With DFT-r2SCAN, we obtain for Fe3Ga2 in C2/m, #12 a maximum local magnetic moment of 2.67 μ_B, a net magnetization of 1.38 T, an unsigned degree of spin polarisation at EF of 45 % and an energetic preference for ferromagnetism over the lowest-lying alternative ordering of 70.4 meV per magnetic atom. Calculations on MnGaO3 in P-1, #2 with DFT-r2SCAN yield a maximum local magnetic moment of 3.21 μ_B, a net magnetization of 0.00 T and an energetic preference for ferromagnetism over the lowest-lying alternative ordering of -39 meV per magnetic atom. With r²SCAN+U, we obtain for MnW7O24 in P-1, #2 (remark: the magnetic order is undecided) a maximum local magnetic moment of 2.35 μ_B, a net magnetization of 0.00 T and an energetic preference for ferromagnetism over the lowest-lying alternative ordering of 0.0 meV per magnetic atom. With r²SCAN+D4, we obtain for NbTe2 in R-3c a maximum local magnetic moment of 0.47 μ_B, a net magnetization of 0.00 T, an unsigned degree of spin polarisation at EF of 0.00 % and an energetic preference for ferromagnetism over the lowest-lying alternative ordering of -14 meV per magnetic atom. Calculations on rocksalt manganese mononitride in Fm-3m, #225 with DFT-r2SCAN yield a maximum local magnetic moment of 3.32 μ_B and an energetic preference for ferromagnetism over the lowest-lying alternative ordering of -123 meV per magnetic atom. Measurements on MnN (theta-MnN, tetragonally distorted NaCl type, I4/mmm) find an ordered moment of 3.3 μB (for Mn, 300 K, neutron powder diffraction). Calculations on GdYSiO5 in P21/c, #14 with DFT-HSE06 (remark: the magnetic order is undecided) yield a maximum local magnetic moment of 6.87 μ_B, a net magnetization of 0.00 T and an energetic preference for ferromagnetism over the lowest-lying alternative ordering of 0.0 meV per magnetic atom. Calculations on FeCo3 in Pm-3m, #221 with DFT-r2SCAN yield a maximum local magnetic moment of 2.92 μ_B, a net magnetization of 2.15 T, an unsigned degree of spin polarisation at EF of 54 % and an energetic preference for ferromagnetism over the lowest-lying alternative ordering of 191 meV per magnetic atom. With r²SCANh, we obtain for Ca7CuZn8O16 in Pmn21, #31 (remark: the magnetic order is undecided) a maximum local magnetic moment of 0.66 μ_B, a net magnetization of 0.03 T and an energetic preference for ferromagnetism over the lowest-lying alternative ordering of 2 meV per magnetic atom. Calculations on MnSnSi2O6 in C2/c, #15 with r²SCAN+U yield a maximum local magnetic moment of 4.25 μ_B, a net magnetization of 0.00 T and an energetic preference for ferromagnetism over the lowest-lying alternative ordering of -2 meV per magnetic atom. Calculations on Ba3O in C2221, #20 with DFT-r2SCAN (remark: the magnetic order is undecided) yield a maximum local magnetic moment of 0.03 μ_B, a net magnetization of 0.01 T and an unsigned degree of spin polarisation at EF of 15 %. Calculations on Cu13Ta4Nb8O36 in C2/m, #12 with DFT-r2SCAN yield a maximum local magnetic moment of 0.07 μ_B, a net magnetization of 0.01 T, an unsigned degree of spin polarisation at EF of 81 % and an energetic preference for ferromagnetism over the lowest-lying alternative ordering of 8.2 meV per magnetic atom. With r²SCAN+U, we obtain for NaMg7GeV15O32 in P1 a maximum local magnetic moment of 1.51 μ_B, a net magnetization of 0.04 T and an energetic preference for ferromagnetism over the lowest-lying alternative ordering of -18 meV per magnetic atom.